{"compound": "PdBeGa2", "space_group": "Cmcm", "method": "r2SCAN meta-GGA", "energy of formation [eV per atom]": -0.10}
{"compound": "CoRh", "space_group": "Pmma", "method": "GGA-PBEsol", "energy of formation [eV per atom]": 0.07}
{"compound": "CdHfF6", "space_group": "Fm-3m", "method": "r2SCAN meta-GGA", "energy of formation [eV per atom]": -3.46}
{"compound": "RbTaS3", "space_group": "P63mc", "method": "r2SCAN+rVV10", "energy of formation [eV per atom]": -1.31}
{"compound": "K2HfF6", "space_group": "P4/mnc", "method": "r2SCAN+rVV10", "energy of formation [eV per atom]": -3.66}
{"compound": "YbMg2", "space_group": "P63/mmc", "method": "r2SCAN meta-GGA", "energy of formation [eV per atom]": -0.13, "experimental value": "formation enthalpy = -41 kJ/mol, or -0.14 eV per atom (by high-temperature drop calorimetry)"}
{"compound": "Lu2GeWO8", "space_group": "I-4", "method": "HSE06 hybrid DFT", "energy of formation [eV per atom]": -2.75}
{"compound": "UNiAs", "space_group": "P63/mmc", "method": "r2SCAN meta-GGA", "energy of formation [eV per atom]": -0.80}